Calculated properties

AlTa3Te6 (space group Pnma) | r²SCAN+rVV10 | centre of gravity of the occupied Te 5p states with respect to the Fermi energy -2.95 eV
AlRu4ScZr2 (space group R-3m) | r2SCAN | ΔEf -0.72 eV per atom
C4Cl3N5S3 (space group P2_1/m) | r²SCAN+rVV10 | distance to the convex hull 252 meV per atom | cohesive energy Ec 4.40 eV per atom | ρ 2.13 g/cm³
Cl5K2P (space group I4mm) | HSE06 | calculated bandgap 3.82 eV
CuMgO4Pt (space group Imma) | r²SCAN+U | mean Bader effective charge QB of Cu 1.20 e | mean Bader effective charge QB of Mg 1.75 e | mean Bader effective charge QB of Pt 1.58 e | mean Bader effective charge QB of O -1.13 e
H3O16P4W2 (space group P1) | r²SCAN+U | Curie temp. 9.8 K | magnetic transition temperature from mean-field theory (MFT) 15 K | Curie-Weiss temperature θCW 15 K | magnon bandwidth W 11 meV | spin wave stiffness D 20 meV Å² | exchange stiffness A 0.08 pJ/m
C18H14N2S4 (space group P21/c) | r²SCAN+rVV10 | atomic volume 10.9 A^3/atom; vs experimental value: volume = 11.28 Å³/atom (295 K, diffraction)
Al4Au3La2Ru (space group P-4m2) | r2SCAN | La 5d contribution to N(EF) in states per eV per La atom 0.79 | La 4f contribution to N(EF) in states per eV per La atom 0.072 | Ru 4d contribution to N(EF) in states per eV per Ru atom 0.58 | Au 5d contribution to N(EF) in states per eV per Au atom 0.074 | Al 3p contribution to N(EF) in states per eV per Al atom 0.42
Na5InCl6 (space group C2/m) | r²SCAN+rVV10 | mean Bader effective charge QB of Na 0.88 e | mean Bader effective charge QB of In 0.76 e | mean Bader effective charge QB of Cl -0.86 e
Sc5Ir4Si10 (space group P4/mbm) | r2SCAN | atomic volume 16.4 A^3/atom
KMgFe(PO4)2 (space group P21/c) | r²SCAN+U | modulus of the magnesium nuclear quadrupole coupling e²Qq/h 5.07 MHz | highest-frequency Mg NQR line 1.47 MHz | EFG tensor eigenvalue Vzz for Fe 4.05 ×10²¹ V/m² | (Vxx − Vyy)/Vzz at the Fe site 0.45
CsLiAc2O4 (space group Cmcm) | r2SCAN | calculated smallest direct gap 3.60 eV | calculated electronic band gap Eg with SOC included 3.28 eV
STi2 (space group Pnma) | r2SCAN | shear modulus of elasticity 78.3 GPa | E-modulus 198 GPa | Poisson's ratio 0.27 | ρ 4.95 g/cm³ | K 136 GPa | AU 0.95; vs experimental value: STi2 (Pnnm): density = 4.8 g/cm³
CrGeNO (space group P4/mmm) | r2SCAN | atomic volume 10.7 A^3/atom
Au2La3Zn4 (space group C2/m) | r2SCAN | ρλ product along the least favorable axis 16.6 ×10⁻¹⁶ Ω m²
Ba3Mo2O8 (space group C2) | r²SCAN+U | EFG tensor eigenvalue Vzz for Mo 6.46 ×10²¹ V/m² | (Vxx − Vyy)/Vzz at the Mo site 0.44 | modulus of the molybdenum nuclear quadrupole coupling e²Qq/h 3.44 MHz | highest-frequency Mo NQR line 0.996 MHz
AtHg2Se (space group C2) | r²SCAN+rVV10 | mean Bader effective charge QB of Hg 0.32 e | mean Bader effective charge QB of Se -0.36 e | mean Bader effective charge QB of At -0.28 e
Se5SiY5 (space group C2/m) | r²SCAN+rVV10 | DOS at the Fermi level 0.20 per eV per atom
Al2Ca5N4 (space group Cmce) | r2SCAN | electron population outside the atomic regions per formula unit 0.41
CaGeNi4P2 (space group P4/mmm) | r2SCAN | imaginary part of the interband dielectric function at 0.5 eV 38 | imaginary part of the interband dielectric function at 0.75 eV 30 | imaginary part of the interband dielectric function at 1 eV 40 | imaginary part of the interband dielectric function at 1.25 eV 25 | imaginary part of the interband dielectric function at 1.5 eV 15 | imaginary part of the interband dielectric function at 2 eV 13
Au5SrY4 (space group P4/mmm) | r2SCAN | ρλ product along the least favorable axis 30.4 ×10⁻¹⁶ Ω m²
F4Mn3O2 (space group P-1) | r²SCAN+U | net magnetic moment μ 1.44 μ_B/atom
anti-ThCr2Si2-type BiLa2O2 | r2SCAN | mean Bader effective charge QB of La 1.96 e | mean Bader effective charge QB of Bi -1.21 e | mean Bader effective charge QB of O -1.36 e
CsK2NpO4 (space group C2/m) | r2SCAN | net magnetic moment μ 0.25 μ_B/atom
BiNiO6Pt (space group P4_2nm) | r²SCAN+U | largest spin magnetic moment in an atom-centered sphere 1.69 μ_B | energy difference E_non-AM − EAM between the most stable non-altermagnetic and altermagnetic orders -15 meV per magnetic atom
Li2S6UZr2 (space group C2/m) | r2SCAN | n(U 6d) per atom summed over filled states 2.4 | n(U 5f) per atom summed over filled states 3.0 | centre of gravity of the occupied U 5f states with respect to the Fermi energy -1.02 eV | n(Zr 4d) per atom summed over filled states 2.7 | n(S 3p) per atom summed over filled states 4.7 | centre of gravity of the occupied S 3p states with respect to the Fermi energy -4.11 eV
Sc3AuAl3Sn2 (space group P-62m) | r2SCAN | average Bader volume of Sc 12.5 Å³ | average Bader volume of Au 34.6 Å³ | average Bader volume of Al 12.3 Å³ | average Bader volume of Sn 35.6 Å³
Tl2CeBr2Cl4 (space group C2/m) | r²SCAN+rVV10 shifted to the HSE06 gap | b-axis refractive index at 589 nm 2.10 | refractive index at 589 nm at 5° to the c axis 2.13 | n(589 nm) nearly ⊥ bc 2.18
Br6K2Os (space group C2/m) | r²SCAN+rVV10 | ⟨μ_spin(Os)⟩ including induced moments 2 μ_B
IrMgPdSc (space group P4mm) | r2SCAN | EFG tensor eigenvalue Vzz for Sc 1.29 ×10²¹ V/m² | (Vxx − Vyy)/Vzz at the Sc site 0.00 | modulus of the scandium nuclear quadrupole coupling e²Qq/h 6.86 MHz | highest-frequency Sc NQR line 1.47 MHz | EFG tensor eigenvalue Vzz for Mg 0.20 ×10²¹ V/m² | (Vxx − Vyy)/Vzz at the Mg site 0.00
BaCa2Te3 (space group P-3m1) | r²SCAN+rVV10 | bulk modulus B 38 GPa
CaFeO6Sn2 (space group P4_2/nmc) | r²SCAN+U | EFG tensor eigenvalue Vzz for Ca 4.78 ×10²¹ V/m² | (Vxx − Vyy)/Vzz at the Ca site 0.62 | modulus of the calcium nuclear quadrupole coupling e²Qq/h 4.72 MHz | highest-frequency Ca NQR line 0.970 MHz | EFG tensor eigenvalue Vzz for Sn -4.68 ×10²¹ V/m² | (Vxx − Vyy)/Vzz at the Sn site 0.51